First-principles data

DFT (PBEsol) predicts that a (110) film of Ta3Ag2 (about 7 Å thick, with Cu for the outermost Ag) has an average nearest-neighbor distance of 2.669 angstrom, a vertical height h between the lowest and highest atoms of 4.575 angstrom and a substituent–host nearest-neighbor distance in the film of 2.629 angstrom.
Experiment gives NbAs2 (C2/m) a volume of 18.01 Å³/atom (295 K, diffraction). PET-OMat-S (machine-learned potential) predicts that NbAs2 (C2/m) has a V/N of 19 Å3/atom.